Simulation summary

tetragonal SmNiRuGe2 in I-4m2 by DFT-PBEsol -> electronic density of states near the Fermi level (within about 0.2 eV) 2.022 states/eV per atom, spin polarization around the Fermi energy 78.44 %, G_VRH 66.09 GPa, modulus of elasticity (Hill average) 166.7 GPa, stiffness matrix element C11 191.5 GPa, stiffness matrix element C12 88.34 GPa
chalcopyrite CuAlS2, ε_biax = -2% in the (110) plane by DFT-PBEsol -> median optical transition energy 5.941 eV, strain energy 7.341 meV atom⁻¹, mean in-plane normal stress in the tension-positive convention -3.163 GPa
monoclinic Sr2Bi2O2Se3 in C2/m by DFT-HSE06 -> distance from strontium to the closest atom in its first coordination shell 2.472 angstrom, longest Sr bond length in the first coordination shell 2.493 angstrom
moganite (SiO2) in C2/c, ε_biax = +0.8% in the (010) plane by DFT-r2SCAN -> electron band mass 0.50 m0 [measured: SiO2 (amorphous): electron mass 0.5 m_e (film, tunnelling effective mass, thermally grown thin oxide, Fowler-Nordheim tunnelling)]
inverse spinel Mg2TiO4 in Imma, ε_biax = -1.5% in the (010) plane by MACE-MPA-0 (machine-learned potential) -> strain energy 4.801 meV atom⁻¹, mean in-plane normal stress in the tension-positive convention -4.694 GPa
triclinic C16H11ISe in P1 by r2SCAN+D3(BJ) -> average volume per atom 11.6 Å3/atom
cubic Fe in Fm-3m by DFT-r2SCAN (remark: doubtful) -> stiffness matrix element C11 92.21 GPa, stiffness matrix element C12 189.5 GPa, stiffness matrix element C44 67.18 GPa, largest on-site spin moment 2.877 μB [measured: Fe (fcc, Fm-3m): ordered moment 0.7 μB (for Fe, metastable fcc phase)]
trigonal Mg2ScAs2 in P-3m1, ε_biax = -3% in the (10-10) plane by HSE06+D3(BJ) -> electronic density of states near the Fermi level (within about 0.2 eV) 0.346 states/eV per atom, strain energy 12.90 meV atom⁻¹, mean in-plane normal stress in the tension-positive convention -3.746 GPa
orthorhombic Cs2PdSe2 in Immm by WC -> electron band mass 0.92 m0
rhombohedral Al3NiS6 in R-3 by DFT-r2SCAN -> ΔEf -0.94 eV atom⁻¹
rhombohedral Y2MnZrS6 in R3 by DFT-HSE06 -> magnetic moment per atom 0.50 μ_B/atom
orthorhombic Bi2TeO6 in Aea2, ε_biax = -1.5% in the (001) plane by DFT-HSE06 -> calculated smallest valence-to-conduction band gap at the same k-point 2.874 eV
NiAs-type NbS in P6_3/mmc by WC -> electronic density of states near the Fermi level (within about 0.2 eV) 0.667 states/eV per atom, mean Fermi speed 5.379 10⁵ m/s
triclinic C14H6Br2O2 in P-1, at a pressure of 8 GPa by PET-OMat-S+D3(BJ) (machine-learned potential) -> average volume per atom 9.0 Å3/atom [measured: C14H6Br2O2 (P-1) at ambient pressure: volume 11.91 Å³/atom (100 K, diffraction)]
C2H8ClN5O in P-1, -4.5% uniaxial strain along [001] by HSE06+D3(BJ) (remark: doubtful) -> hole effective mass mh* harmonically averaged over directions 6.051 m0
Lu2AsO2 in I4/mmm by DFT-PBEsol -> B0 86 GPa